Computed values

Formula & Symmetry & System & Method & Calculated electronic band gap [eV] & measured \\
\hline
HgSbSe₂ & R3̄m & in the unit cell of HgSbS₂ & DFT (r2SCAN) & 0.00 & - \\
NbTi₂MoS₈ & P6̄m2 & ε_[112̄0] = -1.6%, uniaxial & optB88-vdW & 0.00 & - \\
PtCo₃Si₄ & R3 & - & AM05 & 0.00 & - \\
InGaAlP3 & Imm2 & -2% biaxial strain in the (001) plane & PBE0@PBE & 2.73 & - \\
Cu₂InAlO₄ & P3̄m1 & - & HSEsol & 2.07 & - \\
α-Pb₃V₂O₈ & - & - & DFT-PBE & 2.79 & - \\
trigonal Se & - & P = 6 GPa & DFT (LDA) & 0.00 & Se (hexagonal selenium, P3121) at ambient pressure: band gap 1.8 eV (quoted experimental value) \\
ordered AlAs₀.₅Sb₀.₅ & R3m & ε_[112̄0] = +2%, uniaxial & PBE0 & 1.58 & - \\
K₆TaNbSe₁₆ & C2 & biaxially strained by +2% in the (001) plane & PW91 & 0.51 & - \\
Ag₃AsO₃ & R3c & - & PBE0@PBE & 3.72 & - \\
SrCdS₂O₈ & Amm2 & - & PBEsol+D3(BJ) & 3.00 & - \\
ordered Si₀.₁Ge₀.₉ & Imm2 & -1.5% (100) biaxial strain, out-of-plane dimension fixed & RPBE & 0.43 & - \\
LuTaN2F2 & P-4m2 & - & PBE0@PBE & 4.36 & - \\
orthorhombic perovskite KNbO₃ & - & +0.75% [100]/[010] shear strain & GW (G₀W₀@PBE) & 3.19 & - \\
ordered Ge₂.₅Si₀.₅N₄ & Pm & biaxially strained by -1% in the (100) plane & HSEsol & 4.06 & - \\
SbNbTe4 & P-6m2 & at 4 GPa & DFT (r2SCAN) & 0.00 & - \\